Within LDA, Tl₃SbS₃ (space group R3m, #160) is found to have a computed minimum direct band gap of 1.482 eV.

ordered Sn₀.₅Ge₀.₅O₂ (space group P2₁/c, #14) (biaxial ε_∥ = -0.5%, (001) plane) was studied in HSE06@PBE, where its computed minimum direct band gap equals 2.491 eV.

Sn5S3Se7 (space group Cm) was studied in B3LYP, where its computed minimum direct band gap equals 1.718 eV.

CsNaF2 (space group P4/mmm) was studied in r2SCAN+D3(BJ), where its computed minimum direct band gap equals 4.918 eV.

ordered MoS₀.₅Se₁.₅ (space group P6̄m2, #187) (biaxial ε_∥ = -1%, (0001) plane) was studied in HSE06@PBE, where its computed minimum direct band gap equals 1.640 eV.

alpha-quartz SiO2 (space group P3221) (at 1.5 GPa) was studied in HSE06@PBE, where its computed minimum direct band gap equals 8.243 eV. In the lab, SiO2 (P42/mnm) at ambient pressure shows an optical gap of 8.75 eV (single crystal, 290 K, optical absorption threshold).

Within TASK, CdCl₂ (space group R3̄m, #166) (biaxial ε_∥ = +1.5%, (0001) plane) is found to have a computed minimum direct band gap of 5.463 eV. Experimentally, unstrained CdCl2 (R-3m) has a band gap of 6.4 eV (single crystal, near-normal-incidence reflectance).

ordered MgPbSe₁.₅Te₀.₅ (space group P3m1, #156) was studied in PBE+D3(BJ), where its computed minimum direct band gap equals 1.791 eV.

Within HSE06@PBE, SnGeSi14 (space group P-42m) is found to have a computed minimum direct band gap of 0.866 eV.

RbGaO2 (space group Fd-3m) (at 5 GPa) was studied in WC, where its computed minimum direct band gap equals 2.529 eV.

In₅AlSb₆ (space group P4̄m2, #115) (pressure: 6 GPa) was studied in HSE06@PBE, where its computed minimum direct band gap equals 1.189 eV.

Within HSE06, ordered ScGa₀.₅Al₀.₅O₃ (space group P6̄m2, #187) (biaxial ε_∥ = -3.6%, (0001) plane) is found to have a computed minimum direct band gap of 5.259 eV.